Within PBE, NiPtCoFe (space group R3m) is found to have a formation energy of 0.02 eV atom⁻¹.

thiogallate-type Al$_2$CdS$_4$ was studied in PBEsol (remark: doubtful), where its hole effective mass (harmonic mean over directions) equals 1.900 m₀.

Within LDA, NiCu (space group P-3m1) is found to have a net spin moment of 0.24 μB/atom.

tetragonal BaTiO3 (space group P4mm) was studied in PBE, where its a-axis lattice constant equals 3.986 Å, its ρ$_{calc}$ equals 5.825 g/cm³, its nearest-neighbor distance averaged over all atoms equals 2.088 Å and its average bond length from Ba to its 12 closest atoms equals 2.869 Å. Experimentally, it has a = 4, c = 4.017 Å (diffraction) and a density of 6.01 g/cm³ (tetragonal, single crystal).

Within PET-OMAD-S+D3(BJ) (machine-learned potential), GaLiS$_2$ (space group P-3m1) is found to have a formation energy of -1.07 eV atom⁻¹.

Within WC, NiFe (space group P-6m2) is found to have a net spin moment of 1.57 μB/atom. As measured, Fe0.5Ni0.5 (alloy, Fm-3m) has a saturation moment per atom of 1.69 μB (experimental value quoted from Swartzendruber et al.).

Within PBE, LiCuTa2O6 (space group R-3) (2 + 2 superlattice) is found to have a hole effective mass (harmonic mean over directions) of 2.411 m₀.

NbVO$_4$ (space group I-4m2) was studied in PBE, where its density of states N(E) averaged over approximately E$_F$ ± 0.4 eV equals 0.488 states/eV per atom, its spin polarisation of the electronic states near the Fermi level equals 87.87 % and its maximum local spin moment equals 1.909 μ_B.